Computed values

Compound & Space group & Case & Theory & Result & measured \\
\hline
NaAg3TiS4 & P-43m & - & r2SCAN & density 3.970 g/cm³; mean NN distance 2.453 Å; unit-cell edge length a 6.024 Å; average of the 4 shortest interatomic distances from the Ti site 2.319 Å & - \\
orthorhombic Cd$_{3}$MgSe$_{2}$Te$_{2}$ & Amm2 & - & r²SCAN+D4 & electron effective mass m* 0.13 m₀ & - \\
Ca6MgCd3InGa & I4mm & - & LDA & electronic density of states near the Fermi level (within about 0.4 eV) 0.596 states/eV per atom & - \\
tetragonal AgCsMgTe$_{2}$ & I$\bar{4}$m2 & - & r2SCAN & formation enthalpy -1.0 eV/atom & - \\
rhombohedral Cd$_{2}$S$_{7}$Zn$_{5}$ & R3m & - & Stillinger-Weber (force field) & bulk modulus B$_{0}$ 82 GPa & - \\
cubic C$_{3}$GeSi$_{4}$ & P$\bar{4}$3m & - & r2SCAN & unit-cell edge length a 4.660 Å; density 3.627 g/cm³; mean NN distance 1.994 Å; minimum first-shell distance around Ge 2.195 Å; maximum first-shell bond length around germanium 2.195 Å & - \\
tetragonal PtYZr & P4/nmm & - & PBEsol & bulk modulus B$_{0}$ 100 GPa & - \\
rhombohedral Cl$_{6}$Cs$_{2}$HgSn & R$\bar{3}$ & - & r2SCAN & bulk modulus B$_{0}$ 30 GPa & - \\
monoclinic copper germanium sulfide & - & - & r2SCAN & unit-cell edge length a 6.423 Å; cell parameter along the b axis 11.21 Å; c-axis lattice parameter 6.444 Å; density 4.481 g/cm³; mean NN distance 2.247 Å; angle between the a and c axes of the conventional cell 109.0 ° & a = 6.439, b = 11.307, c = 6.42 Å (polycrystal, powder XRD, on the paper's own axes), density = 4.36 g/cm³ \\
tetragonal TiW & P4/nmm & - & PBEsol & elastic stiffness c13 136.4 GPa; elastic stiffness c33 238.1 GPa; elastic stiffness c44 58.27 GPa; Poisson's ratio from the Hill-averaged bulk and shear moduli 0.341; longitudinal wave velocity of the polycrystalline aggregate 4.768 km/s; shear sound speed (polycrystalline) 2.340 km/s & - \\
trigonal CdSnTe$_{2}$ & P3m1 & +1.5% biaxial strain in the (0001) plane & r²SCAN+rVV10 & strain along the (0001) plane normal -1.573 % & - \\
tetragonal BiCa$_{4}$ITe$_{2}$ & I4/mmm & - & HSE06 & formation enthalpy -1.6 eV/atom & - \\